hexagonal SrCO₃ (space group P6̄2m) | DFT (r2SCAN) | shear elastic modulus 45 GPa | Young's modulus E 113 GPa [lab value: SrCO3 (strontianite (aragonite type), Pnma): shear modulus 32 GPa (single crystal, 298 K, aggregate from single-crystal stiffnesses, Brillouin spectroscopy)]
tetragonal KGaO₂(110) (space group I4̄2d) | DFT (r2SCAN) | surface energy 1.02 J/m^2
monoclinic SrC₂ | DFT (r2SCAN) | cell volume per atom 19.3 Å³/atom [lab value: volume 19.25 Å³/atom (diffraction)]
NaPF6 (space group Fm-3m) | hybrid DFT (HSE06) | calculated band gap 9.80 eV